With PBE, we obtain for CaMnSi (No. 129) a density of electronic states g(E) within roughly 0.2 eV on either side of the Fermi level of 0.716 states/eV per atom, a spin polarization near the Fermi level of -17.46 % and a maximum atom-resolved spin moment of 2.066 μ_B. In experiments on CaMnSi (P4/nmm), the ordered moment is 3.27 μB (powder, for Mn, neutron diffraction).
With r²SCAN, we obtain for a neutral Pd interstitial in MnP-type PdSi (Pnma) (32-atom cell) a density of electronic states g(E) within roughly 0.4 eV on either side of the Fermi level of 0.253 states/eV per atom.
With PBE, we obtain for the (010) face of PtAuSn8 (No. 21) (t_film = 17.6 Å) a work function Φ of 4.02 eV.
With LDA, we obtain for an ultrathin sheet of ZnSiCS (No. 160) (thickness 1 layer) (remark: doubtful: it includes the strain energy of another functional's geometry) a ΔE_f of 0.32 eV atom⁻¹.